Computed values

When TcAlCaO6 [F-43m] is calculated with r2SCAN meta-GGA, the electronic permittivity is 6.84, the lowest optical vibration is -139 cm⁻¹ and the highest vibration at Γ, with the longitudinal shift is 926 cm⁻¹.

When Ti2CH2 [P-3m1] is calculated with r²SCAN+rVV10, the volume is 8.3 Å³ per atom.

We ran r2SCAN meta-GGA on RhBe3 [Pm-3n] and found that its energy of formation is -0.24 eV per atom.

We ran DFT-LDA on PtZr3 [Pm-3n] and found that its density is 10.22 g/cm³ and its states at Fermi level is 1.20 per eV per atom.

When LuNaS2 [R-3m] is calculated with r2SCAN meta-GGA, the net moment is 0.00 μB per atom.

We ran r2SCAN meta-GGA on HgRb2F4 [Fd-3m] and found that its volume is 22.3 Å³ per atom.

We ran r²SCAN+rVV10, for the best-conducting or the mean polarisation on Th2CsSe6 [Immm] and found that its photon energy at which transitions between bands give an ε2 of 1 for the best-conducting or the mean polarisation is 1.54 eV and its energy of the lowest plasmon for the best-conducting or the mean polarisation is 11.61 eV.

When defect chalcopyrite Al2ZnSe4 is calculated with HSE06 hybrid DFT, the calculated band gap is 3.28 eV. In experiments on it, the band gap is 3.52 eV (13 K, optical energy gap).

We ran r2SCAN meta-GGA on ThCr2Si2-type SrCo2P2 [I4/mmm] and found that its calculated band gap is 0.00 eV.

We ran r²SCAN+rVV10 on ThSb2 [P4/nmm] and found that its share of sunlight that a flat surface absorbs is 48 %, its plasmonic quality −ε1/ε2 at 1064 nm is 0.26, its reflectance at 1064 nm is 59 %, its transmittance of daylight through a film 10 nm thick is 28 % and its contrast of the reflectance between polarisations at 1064 nm is 25 points.

We ran HSE06 hybrid DFT on MoCrMgO4 [Imm2] and found that its calculated least direct gap is 2.68 eV and its density is 5.16 g/cm³.

We ran r²SCAN+rVV10 on CdK4Sb2 [R-3m] and found that its density is 2.77 g/cm³, its energy above competing phases is 34 meV/atom and its cohesive energy is 2.04 eV/atom.

When BaRe2P2 [I4/mmm] is calculated with DFT (PBEsol), the calculated band gap is 0.00 eV.

We ran r²SCAN+rVV10 with independent particles and HSE06's gap, where absorption reaches 1 per μm on AgBaTeF [P4/nmm] and found that its photon energy at which absorption reaches 1 per μm is 2.57 eV.

When LaOs2Ge2 [I4/mmm] is calculated with r²SCAN+rVV10, the energy of formation is -0.47 eV per atom.

When 2H-MoS2 [P63/mmc] is calculated with r2SCAN meta-GGA, the electronic permittivity is 11.72. In experiments on it, the electronic permittivity is 6.2 (single crystal, along c, oscillator fit to polarized infrared reflectance).

When Ag3GeS3Cl [Cmc2_1] is calculated with r2SCAN meta-GGA, the energy of formation is -0.36 eV per atom.

We ran r²SCAN+rVV10 on PdBaRa [P2_13] and found that its net moment is 0.00 μB per atom.

We ran r²SCAN, from the Fermi surface on Sc2Rh3Zn [P-3m1] and found that its mean plasma frequency is 4.56 eV.

We ran r2SCAN meta-GGA on MoNiP [P-62m] and found that its width of the hyperbolic range of photon energy is 0.00 eV, its chroma C* is 1, its lightness L* is 76, its redness a* is 0.00, its yellowness b* is 1 and its least plasma energy over polarisations is 2.61 eV.

When Rh2LiGe [Fm-3m] is calculated with r2SCAN meta-GGA, the resistivity at 300 K of a square wire 8 nm wide in r2SCAN is 17.1 μΩ cm.

We ran strained cells' stresses (r²SCAN) on sulvanite TaCu3S4 (temperature: 300, bands: hse06, carriers: electrons, doping: 19) and found that its longitudinal modulus, as AMSET was given it is 78 GPa.

We ran r2SCAN meta-GGA on Al2DyLa5 [Pmmn] and found that its density is 6.26 g/cm³, its energy above competing phases is 16 meV/atom and its states at Fermi level is 1.07 per eV per atom.

When TiZnBi2O6 [I4mm] is calculated with r2SCAN meta-GGA, the energy of formation is -1.94 eV per atom.

We ran r²SCAN+rVV10 on Hf8Ca3Li2N12 [R-3m] and found that its ratio of the second-greatest to the greatest of the three principal plasma energies is 1.

We ran r²SCAN+rVV10 on PbHgI4 [Cm] and found that its volume is 41.5 Å³ per atom.

When MoVKO6 [Cm] is calculated with r²SCAN+rVV10, the energy of formation is -2.36 eV per atom.

We ran BSE on r²SCAN on CNOF5 [Cm] and found that its linear dichroism of the N K edge is 24.223 Mb and its depth of the N K edge's first peak under the conduction band by the Bethe-Salpeter equation is 10 eV.

When AlGa3N4 [Pmm2] is calculated with HSE06 hybrid DFT, the calculated band gap is 3.54 eV. Experimentally, Al0.25Ga0.75N (alloy, amorphous) has an optical gap of 4.1 eV (film, from transmission cutoff near 300 nm, UV-visible transmission).

We ran phonons alone in PBEsol, at 300 K on RbKCu4Si2 [P-6m2] and found that its mean free path of electrons at 300 K is 8.2 nm.

When HgNi3CsS2 [R-3m] is calculated with DFT (PBEsol), the resistivity at 300 K is 10.7 μΩ cm.

When TlAg3Se2 [C2/m] is calculated with r²SCAN+rVV10, the density-of-states mass of the electrons is 0.48 mₑ, the electron mass in the lightest direction is 0.20 mₑ, the electron mass in the heaviest direction is 0.79 mₑ, the electrons' distance to the next band at their edge is 0.42 eV, the density-of-states mass of the holes is 2.38 mₑ and the hole mass in the lightest direction is 0.35 mₑ.